CoPdNi4 (C2/m), -1.5% uniaxial strain along [100]
functional: PBEsol
total magnetic moment per atom: 0.77 μB per atom

VPt2SSe5 (#156), opposite spins on successive (0001) layers
functional: rVV10
total magnetic moment per atom: 0.00 μB per atom

CoPt3 (Pm-3m), -1.5% uniaxial strain along [110]
functional: PBEsol+SOC
total magnetic moment per atom: 0.69 μB per atom
experiment: unstrained Co0.25Pt0.75 (Pm-3m): saturation moment per atom 0.61 μB

Li14Mn2O9 (#147), +1% biaxial strain parallel to (0001)
functional: AM05
total magnetic moment per atom: 0.40 μB per atom

SrB2MnO6 (#148), parallel spins
functional: r2SCAN
total magnetic moment per atom: 0.30 μB per atom

NbVBr6 (#162), using the NbVI6 cell parameters
functional: r2SCAN+SOC
total magnetic moment per atom: 0.25 μB per atom

Mn7Al2 (#164)
functional: BEEF-vdW
remark: doubtful
total magnetic moment per atom: 0.25 μB per atom

ScMnCl5 (#15), uudd state
functional: r2SCAN
total magnetic moment per atom: 0.00 μB per atom

LaRh2O6 (#162)
functional: PBEsol
total magnetic moment per atom: 0.29 μB per atom

FeCoPd4Ni10 (C2/m)
functional: PBEsol
total magnetic moment per atom: 0.74 μB per atom

Cs2CrF4 (#139)
functional: r2SCAN+rVV10
remark: not the ground state
total magnetic moment per atom: 0.00 μB per atom

MnFe3Co2Pt4 (Pmm2)
functional: r2SCAN
total magnetic moment per atom: 1.88 μB per atom

V2Pt2S6TeSe (#1)
functional: r2SCAN
total magnetic moment per atom: 0.17 μB per atom

RuTiTaO6 (#102), -1% biaxial strain parallel to (001)
functional: r2SCAN
total magnetic moment per atom: 0.11 μB per atom

FeRh4CuGa2 (P4/mmm)
functional: AM05
total magnetic moment per atom: 0.57 μB per atom

manganese diselenide (#65)
functional: HSE06
total magnetic moment per atom: 0.00 μB per atom
experiment: MnSe2 (P-3m1): saturation moment per atom 1.3 μB (monolayer, film, approximate, MBE-grown on GaSe-seeded GaAs)

Mn2Co3 (R-3m)
functional: r2SCAN
total magnetic moment per atom: 2.47 μB per atom

VPtS4 (P-3m1)
functional: PBEsol
total magnetic moment per atom: 0.17 μB per atom

Gd2NiZn3 (#25)
functional: r2SCAN
total magnetic moment per atom: 2.52 μB per atom

ZrMnIrSn (F-43m), on the lattice of TiMnIrSn
functional: SCAN
total magnetic moment per atom: 0.00 μB per atom

CeIr3B (#221)
functional: r2SCAN
total magnetic moment per atom: 0.04 μB per atom

Magnéli phase V9O17, +1.5% biaxial strain parallel to (001)
functional: r2SCAN-L
total magnetic moment per atom: 0.42 μB per atom

MoCo5Si4 (#123)
functional: rev-vdW-DF2
total magnetic moment per atom: 0.21 μB per atom

RhCo2Pt2 (#12)
functional: PBEsol
total magnetic moment per atom: 0.96 μB per atom

Fe4PtPd (#216)
functional: LDA
total magnetic moment per atom: 1.60 μB per atom

HoSH (P-6m2)
functional: PBEsol
total magnetic moment per atom: 1.32 μB per atom

CoPd4Ni2Au (#99)
functional: r2SCAN
total magnetic moment per atom: 0.63 μB per atom

TaNiCo4 (#216), using the TaIrCo4 cell parameters
functional: optB88-vdW
total magnetic moment per atom: 0.69 μB per atom

Zr2VAl3 (#166), opposite spins on successive (0001) layers
functional: PBEsol
total magnetic moment per atom: 0.00 μB per atom

Mn2Fe3Sn3 (#47)
functional: PBEsol
total magnetic moment per atom: 1.32 μB per atom

Mn6SSe4Te (#156)
functional: r2SCAN
total magnetic moment per atom: 2.50 μB per atom

chromium(III) chloride (#221)
functional: optB86b-vdW+U
total magnetic moment per atom: 0.74 μB per atom
experiment: CrCl3 (R-3): saturation moment per atom 0.72 μB (in a saturating field, magnetometry)